DFT results

When K2Sr2AsPO8 in Amm2 is calculated with MACE-MPA-0 (machine-learned potential), the cell volume per atom is 16.4 Å³ per atom. We ran CHGNet 0.3.0+D3(BJ) (machine-learned potential) on Y2Ge2O7 in C2/m (biaxial ε∥ = +1%, (001) plane) and found that its cell volume per atom is 14.4 Å³ per atom. In the lab, unstrained Y2Ge2O7 (P41212) shows a volume of 13.02 Å³/atom (diffraction). When Ga2In2N3As in Pmm2 (biaxial ε∥ = +2.4%, (010) plane) is calculated with PET-OMAD-S (machine-learned potential), the lowest Γ-point phonon frequency excluding acoustic modes (imaginary reported as negative) is 62.00 1/cm. When Zn6AuCu2Nb3 in Cmmm is calculated with GGA-PBEsol, the cell volume per atom is 14.5 Å³ per atom. When TaTlSrBaO6 in F-43m is calculated with HSE, the ω_max(Γ) of the simulation cell is 847.4 1/cm. We ran GGA-PBEsol on Sr3STe2 in C2/m and found that its mean high-frequency relative permittivity is 5.894 and its orientationally averaged refractive index in the long-wavelength limit is 2.428. When PbAg2Cl4 in C2/m is calculated with GGA-PBEsol, the reciprocal of the direction-averaged inverse hole effective mass is 1.451 m0, the Voigt–Reuss–Hill shear modulus is 6.33 GPa, the isotropic Young's modulus in the Voigt–Reuss–Hill (VRH) scheme is 17.46 GPa, the polycrystalline Poisson's ratio ν (Hill average) is 0.379 and the isotropic aggregate VP is 2.543 km/s. When Cd4Bi6O13 in Amm2 is calculated with r²SCAN, the calculated band gap is 2.10 eV. When ZnSiN2 in R3m is calculated with PBEsol+D3(BJ), the calculated minimum direct energy gap is 0.778 eV. When BaSrAg4Ge2Si2 in Amm2 (+4.5% biaxial strain in the (001) plane) is calculated with r²SCAN, the cell volume per atom is 22.7 Å³ per atom. We ran SCAN0 on In4NP2As in P-4m2 and found that its calculated band gap is 1.19 eV. We ran SevenNet-0 (machine-learned potential) on In4NPAs2 in P3m1 (biaxial ε∥ = +1.5%, (10-10) plane) and found that its strain energy per atom is 2.536 meV atom⁻¹ and its average in-plane normal stress (+ tensile, − compressive) is 1.093 GPa. When Nb4N5 in I4/m (biaxial ε∥ = +0.8%, (001) plane) is calculated with LAK, the N(E) within ~0.2 eV of EF is 0.218 states/eV per atom. When SnPb4S4Se in R-3m is calculated with GGA-PBEsol, the lowest Γ-point phonon frequency excluding acoustic modes (imaginary reported as negative) is 30.30 1/cm. When Mg4CsP2As in P4/mmm is calculated with SG4, the calculated minimum direct energy gap is 1.198 eV. When Pt2TaAl in Pmm2 is calculated with r2SCAN-L, the N(E) within ~0.2 eV of EF is 0.458 states/eV per atom and the average Fermi velocity is 4.595 10⁵ m/s.